Computed values

PBE+D3 run on CdZnO2 (P3m1), +2% biaxial strain in the (0001) plane finished: frequency of the lowest Γ-point optical mode (negative values denote imaginary frequencies) = 69.09 cm^-1
PBE run on CoNiAs2 (P-3m1), -2.4% uniaxial strain along [11-20] finished: calculated E_gap = 0.00 eV
PW91 run on SnHf2SiO8 (Cmm2) finished: average electron effective mass = 0.44 m0
PET-OMAD-S (machine-learned potential) run on Zn3Be3S4Se2 (Cm) finished: volume = 17.6 A^3/atom
PBEsol run on ScYO3 (C2/m) finished: mean Y-site bond distance (CN = 4) = 2.195 angstrom
r2SCAN run on Pd5La (P6/mmm), (0001) biaxial strain, ε = +3% finished: calculated E_gap = 0.00 eV
PBE run on PtRb2S2 (Immm) finished: maximum first-shell S–neighbour separation r_max = 2.394 angstrom
PET-OMat-S (machine-learned potential) run on ReO3-type tungstia, ε_biax = +2.4% in the (001) plane, all other strains zero finished: ΔE vs. the undeformed cell = 30.15 meV atom⁻¹, average in-plane stress (tensile positive) = 13.10 GPa
revPBE run on NbTaAl2S8 (C2), (001) biaxial strain, ε = +3% (remark: doubtful) finished: mh* (harmonic average over directions) = 1.224 m0
PBE+U run on Cr2Cd3O7 (Cmcm) finished: lattice parameter a = 18.89 angstrom, unit-cell edge length b = 5.416 angstrom, cell length c = 5.512 angstrom
PBE+D3(BJ) run on 1T-hafnium(IV) sulfide, ε_biax = +2% in the (0001) plane, all other strains zero finished: ΔE vs. the undeformed cell = 8.628 meV atom⁻¹, average in-plane stress (tensile positive) = 3.210 GPa
LDA run on MnSe (F-43m), spins alternating (111) planes finished: largest local magnetic moment (spin contribution) = 3.705 Bohr magnetons, energy relative to the FM-initialized state = -283.8 meV per Mn atom
TPSS run on WVN2 (Pmm2) finished: DOS near EF (about ±0.2 eV) = 0.465 states/eV per atom
PBE run on tantalum disulphide (TaS2), atomically thin sheet, ε_biax = +4% in plane (remark: doubtful) finished: ΔE vs. the undeformed cell = 32.84 meV atom⁻¹
PET-MAD-S 1.6 (machine-learned potential) run on PbCaTi2O6 (R3m), -3% biaxial strain in the (0001) plane, other dimensions held finished: ΔE vs. the undeformed cell = 27.40 meV atom⁻¹, average in-plane stress (tensile positive) = -13.24 GPa
r2SCAN+D4 run on B1 cadmium(II) selenide, starting from the orthorhombic Pnma phase finished: formation energy = -0.65 eV atom⁻¹ [experiment: CdSe (α, P63mc): formation enthalpy -142 kJ/mol (298.15 K, third-law evaluation of vapour pressures, Knudsen torsion effusion)]
PET-MAD-S 1.6+D3(BJ) (machine-learned potential) run on GaIn3Se2S2 (P3m1) finished: shear modulus (VRH average) = 16.92 GPa, E_Hill = 42.99 GPa, C11 = 79.65 GPa, C12 = 27.03 GPa, C13 = 12.71 GPa, C33 = 39.20 GPa
SevenNet-0 (machine-learned potential) run on Sn2Ag2Ni3Pd (Pm), (010) biaxial strain, ε = -0.75% finished: ΔE vs. the undeformed cell = 0.613 meV atom⁻¹, average in-plane stress (tensile positive) = -0.845 GPa
PBEsol run on Sn2CO6 (C2) (remark: without LO-TO splitting) finished: maximum zone-center phonon frequency (no LO-TO splitting) = 1025 cm^-1
PBEsol run on Al4P2AsSb (Pmm2), (010) biaxial strain, ε = -1% finished: frequency of the lowest Γ-point optical mode (negative values denote imaginary frequencies) = 66.05 cm^-1
rev-vdW-DF2 run on Al2TeSe (P63mc) finished: C13 = 9.06 GPa, C33 = 33.00 GPa, C44 = 7.87 GPa, ν_VRH = 0.252
PET-OMat-S (machine-learned potential) run on GaB3SbN3 (R3m) finished: incompressibility = 75 GPa
CHGNet 0.3.0 (machine-learned potential) run on CsCl-type PtSc finished: volume = 18.1 A^3/atom [experiment: volume 17.48 Å³/atom (diffraction)]
PBEsol run on Hf4N3 (I4/mmm), +0.5% biaxial strain in the (001) plane finished: DOS near EF (about ±0.2 eV) = 0.441 states/eV per atom, ΔE vs. the undeformed cell = 1.020 meV atom⁻¹, average in-plane stress (tensile positive) = 2.464 GPa
PBEsol run on Sc2F3Cl3 (P-6m2), on the lattice of Lu2F3Cl3 (remark: doubtful) finished: calculated smallest valence-to-conduction band gap at the same k-point = 2.003 eV
PET-OMat-S (machine-learned potential) run on Ba3HfTi2O9 (P4/mmm), at 3 GPa finished: volume = 13.5 A^3/atom
r2SCAN+rVV10 run on HfZrSr2O6 (P4mm) finished: formation energy = -3.64 eV atom⁻¹
SevenNet-l3i5 (machine-learned potential) run on Li2Au2Sn2Sb3As (Fmm2) finished: volume = 26.8 A^3/atom
LDA run on Al2ScLaO6 (Imm2) finished: volume = 10.0 A^3/atom
r2SCAN+D3(BJ) run on Al2SeS (R3m) finished: formation energy = -0.92 eV atom⁻¹
MACE-MPA-0 (machine-learned potential) run on CoTi3Si4 (Pm) finished: shear modulus (VRH average) = 71.49 GPa, E_Hill = 184.3 GPa, ν_VRH = 0.289, isotropic aggregate VP = 7.151 km s⁻¹, transverse sound velocity vt of the polycrystalline aggregate = 3.897 km s⁻¹, ΘD (elastic) = 538.4 K
MACE-MPA-0 (machine-learned potential) run on GaInSe3 (R32) finished: incompressibility = 59 GPa